Computed values

Compound  Space group  System  Theory  Remark  Result  measured
ThCr2Si2-type BaCo<sub>2</sub>As<sub>2</sub>  -  nonmagnetic calculation  r2SCAN  -  V/N 19 Å3/atom  -
AcPdAs  P6<sub>3</sub>/mmc  -  r2SCAN  -  calculated VBM–CBM gap 0.0 eV  -
LuTeBr  P2<sub>1</sub>/m  (001) face  r²SCAN+D4  -  ionization potential 5.9 eV  -
Dy<sub>5</sub>Pd<sub>2</sub>Bi  I4/mcm  -  r2SCAN  4f moments left out  net magnetic moment μ 0.0 μB/atom  -
Pr<sub>4</sub>H  Pm-3m  -  r2SCAN  -  V/N 29 Å3/atom  -
ThNCl  P4/nmm  (001) face  r2SCAN  -  ionization energy calculated with the slab's functional 6.07 eV; electron affinity (EA) from the exchange-correlation functional used for the slab 3.18 eV  -
TiN metal gate on 2.8 nm HfO<sub>2</sub> over 0.4 nm SiO<sub>2</sub> (cap plane: 1 Sc, oxygen plane: 3 N, contact plane: 4 Re)  -  -  PBEsol interface line-up with HSE06 oxide band edges  -  effective work function 4.64 eV  -
NbO<sub>2</sub>F  P4/mmm  -  HSE06  -  calculated smallest direct gap 3.46 eV  NbO2F (alloy, Pm-3m): band gap 3.2 eV
Si: the Si(001) surface with 1 N and 1 H added, and 3 Si removed, structure 89cdd2  -  -  Ours   (PBEsol)  -  ΔE vs. initial structure -0.68 eV  -
Li<sub>2</sub>(OH)I  Pnma  -  r2SCAN  -  density 2.74 g cm⁻³; formation energy with respect to competing phases -5 meV per atom; cohesive energy (E<sub>coh</sub>) 3.48 eV per atom  -
AgInS<sub>2</sub>  Pna2<sub>1</sub>  -  r²SCAN+rVV10  -  density 4.91 g cm⁻³; formation energy with respect to competing phases -9 meV per atom; cohesive energy (E<sub>coh</sub>) 3.54 eV per atom  AgInS2 (chalcopyrite, I-42d): density 5 g/cm³ (low-temperature form)
CsNb<sub>2</sub>S<sub>4</sub>  P-6m2  -  r2SCAN  -  density 4.27 g cm⁻³; formation energy with respect to competing phases 12 meV per atom; cohesive energy (E<sub>coh</sub>) 5.07 eV per atom; DOS at the Fermi level 0.26 per eV per atom  -
GaAs:Be (N_Be = 10^18.45 cm⁻³, T<sub>growth</sub> = 600 °C, anion share = 0.65)  -  -  VASP (PBEsol with hybrid band edges)  -  log₁₀(p/cm⁻³) 18.45; log₁₀ of the charge carried by compensating defects in e per cm³ 14.5; supersaturation in energy terms -0.483 eV  -
Ca<sub>2</sub>SmRu<sub>2</sub>  C2/m  -  r2SCAN  4f moments left out  net magnetic moment μ 0.0 μB/atom  -
crystal of SnSe with potassium doping of 10^18.1 per cm³, thermally annealed at 350 °C following 700 °C growth at anion share 1 under hydrogen at 10^−4 bar  -  -  VASP (PBEsol with hybrid band edges)  -  log₁₀(p/cm⁻³) 19.76; log₁₀ of the charge carried by compensating defects in e per cm³ 15.94  -
SrIr<sub>2</sub>Si<sub>2</sub>  I4/mmm  -  r2SCAN  -  E<sub>f</sub> -1.0 eV per atom  -
LiCe<sub>2</sub>Os  Fm-3m  -  r²SCAN+rVV10  -  density 9.31 g cm⁻³; cohesive energy (E<sub>coh</sub>) 4.72 eV per atom; DOS at the Fermi level 0.93 per eV per atom  -
La2C2Te  Cmcm  (113) surface  r²SCAN+rVV10  -  surface formation energy 1.0 J/m²  -
AgInZrS<sub>4</sub>  Imma  -  PBEsol  -  E<sub>f</sub> -0.9 eV per atom  -
Ca-decorated Σ11(113) boundary in Al  -  -  VASP (PBEsol)  -  grain boundary energy -0.031 J/m²; solute segregation energy -0.468 eV per solute; segregation energy of the most weakly bound solute -0.468 eV; dilation perpendicular to the boundary plane 0.919 Å  -
Ba<sub>8</sub>Ge<sub>8</sub>H<sub>3</sub>  Cmm2  (001) face  r²SCAN+rVV10  -  surface formation energy 0.3 J/m²  -
ScNi<sub>3</sub>Ru<sub>3</sub>P<sub>4</sub>  Pm  -  r2SCAN  -  V/N 13 Å3/atom  -
BaH2  Pnma  -  r2SCAN  -  V/N 18 Å3/atom  volume 18.54 Å³/atom (diffraction)
900 °C-grown Ge with 10^20.5/cm³ Ga doping  -  -  HSE (25% exact exchange in Si, 33% in Ge) defect energies with mass action  in holes, at the solubility limit  log₁₀ of the upper limit on doping in cm⁻³ 20.72  -
CoCuGa  P2/m  -  r2SCAN  -  density 9.09 g cm⁻³; formation energy with respect to competing phases 46 meV per atom; cohesive energy (E<sub>coh</sub>) 3.90 eV per atom; DOS at the Fermi level 0.34 per eV per atom  -
CaSiN<sub>2</sub>  P2<sub>1</sub>2<sub>1</sub>2<sub>1</sub>  -  an estimate of Ce³⁺'s light (PBEsol ΔSCF and a learned potential's force constants)  -  estimated Ce³⁺ Stokes shift 0.17 eV; est. emission FWHM per band (Ce³⁺ doublet, 300 K) 173 meV  -
OV⁰ in 3C-SiC at (+0.15, +0.15, −2)% strain  -  -  ΔSCF r²SCAN with transition dipole from the orbitals  -  radiative lifetime 30.2 ns  -
(ZnTe)_(1−x)(CdTe)_x with x = 25% (Cu doping 10^17.5 cm⁻³, In co-doping 10^16.3 cm⁻³, growth temp. 900 °C, anion share 0.3)  -  -  VASP (PBEsol)  -  log₁₀(p/cm⁻³) 18.12; log10 of the solid solubility limit in atoms/cm³ 19.59; supersaturation in energy terms -0.734 eV  -
petříčekite (CuSe<sub>2</sub>)  -  -  PBE  -  E<sub>f</sub> -0.1 eV per atom  formation enthalpy -39.31 kJ/mol (powder, 298.15 K, EMF)
Pt3TlPb2  P6/mmm  -  r2SCAN  -  density 14.57 g cm⁻³; cohesive energy (E<sub>coh</sub>) 4.25 eV per atom; DOS at the Fermi level 0.478 per eV per atom  -
Hf<sub>3</sub>Si<sub>7</sub>  Cmcm  -  r2SCAN  -  weighted surface energy γ̄ (Wulff shape) 1.47 J/m²; area fraction of the dominant facet family in the Wulff shape 27 %; flatness of the minimum-surface-energy crystal shape 1.18; particle elongation (Gibbs–Wulff construction) 1.08; Wulff shape sphericity Ψ 0.92; 5 nm particle formation energy -0.269 eV per atom  -
TbErH<sub>4</sub>  P4/mmm  -  r2SCAN  -  V/N 11 Å3/atom  -